According to PBEsol, Ag5In2 (Cccm) has a heat of formation of 0.0 eV atom⁻¹.

According to PBEsol, Ti3Co4Ag (P3m1) has a heat of formation of 0.2 eV atom⁻¹.

At the HSE06 level, B6CrTa4Zr (P2/m) shows a heat of formation of -0.5 eV atom⁻¹.

According to PBEsol, HgS2Te2Zn3 (R3m) has a heat of formation of -0.4 eV atom⁻¹.

According to BEEF-vdW, Na5O4PTe (P4/nmm) has a heat of formation of -1.9 eV atom⁻¹.

At the rVV10 level, GaSSe (P-1) shows a heat of formation of -0.5 eV atom⁻¹.

According to vdW-DF-C09, Hf2ZrS4Te2 (P3m1) (remark: doubtful: it includes the strain energy of another functional's geometry) has a heat of formation of -1.6 eV atom⁻¹.

At the PBEsol level, CrAlF6 (Fm-3m) shows a heat of formation of -3.1 eV atom⁻¹.

According to SevenNet-l3i5 (machine-learned potential), InPd2Sr (R-3m) has a heat of formation of -0.6 eV atom⁻¹.

At the SCAN+rVV10 level, SnTaTe6Ti (P3m1) (remark: doubtful: it includes the strain energy of another functional's geometry) shows a heat of formation of -0.3 eV atom⁻¹.

At the HSE06 level, Ag6Ir (I4/mmm) (remark: doubtful: it includes the strain energy of another functional's geometry) shows a heat of formation of 0.2 eV atom⁻¹.

At the PBEsol level, ReRu3 (P63/mmc) shows a heat of formation of -0.1 eV atom⁻¹.

At the HSE06 level, Nb2Si2Ti (P4/mbm) (remark: doubtful: it includes the strain energy of another functional's geometry) shows a heat of formation of -0.9 eV atom⁻¹.

According to RPA@r2SCAN, Ga2HfZn (P4/mmm) (remark: doubtful: it includes the strain energy of another functional's geometry) has a heat of formation of -0.4 eV atom⁻¹.

According to PET-OMAD-S (machine-learned potential), HfZn3Zr2 (I4/mmm) (I4/mmm site ordering, fraction of unlike pairs = 56%) has a heat of formation of -0.3 eV atom⁻¹.

At the HSE06 level, Au2CdGeS3Te (Cm) shows a heat of formation of -0.2 eV atom⁻¹.

At the vdW-DF2 level, Cu3Ge4O12Sr (Im-3) shows a heat of formation of -1.6 eV atom⁻¹.

At the HSE06 level, V7Sn (I4/mmm) shows a heat of formation of -0.1 eV atom⁻¹.

According to HSE06, Ba2Au2Te2Se (C2/m) has a heat of formation of -1.2 eV atom⁻¹.

At the r2SCAN+D3(BJ) level, C7H7NO2Se4 (P21/c) shows a heat of formation of -0.1 eV atom⁻¹.

According to PBEsol, Cu2O (P42/mnm) has a heat of formation of -0.2 eV atom⁻¹. As measured, Cu2O (cubic, Pn-3m) has a formation enthalpy of -166.7 kJ/mol (298 K).

According to vdW-DF, AuCu2GaSc4 (R-3m) (remark: doubtful: it includes the strain energy of another functional's geometry) has a heat of formation of -0.5 eV atom⁻¹.

At the PBEsol level, CoPt2 (I4/mmm) shows a heat of formation of -0.1 eV atom⁻¹.

According to r²SCAN, Pd3Sn (Fm-3m) has a heat of formation of -0.5 eV atom⁻¹.

At the PET-MAD-S 1.6 (machine-learned potential) level, AsSc3Se5Y3 (Cm) shows a heat of formation of -1.9 eV atom⁻¹.

According to RPA@r2SCAN, Al3Pt5 (Cmmm) has a heat of formation of -0.9 eV atom⁻¹. As measured, Al3Pt5 (Pbam) has a formation enthalpy of -704 kJ/mol (quoted from the de Boer and Pretorius compilations).

According to LDA, Cu4Ta3 (I4/mmm) has a heat of formation of 0.1 eV atom⁻¹.

At the HSE06 level, Hf4Fe4Cu2Rh2AlIn3 (Fmm2) (remark: not the ground state; doubtful) shows a heat of formation of -0.4 eV atom⁻¹.

At the r2SCAN-L level, RuTi3Zn2 (I4/mmm) (I4/mmm site ordering, fraction of unlike pairs = 67%) (remark: doubtful: it includes the strain energy of another functional's geometry) shows a heat of formation of -0.3 eV atom⁻¹.

According to OFR2, Hf2Ru3Si3W (Amm2) (remark: doubtful: it includes the strain energy of another functional's geometry) has a heat of formation of -0.7 eV atom⁻¹.

At the rev-vdW-DF2 level, Ba2NbO6Tl (R-3) (remark: doubtful: it includes the strain energy of another functional's geometry) shows a heat of formation of -2.5 eV atom⁻¹.

According to LDA, MgPb3S4 (C2/m) (remark: doubtful: it includes the strain energy of another functional's geometry) has a heat of formation of -0.8 eV atom⁻¹.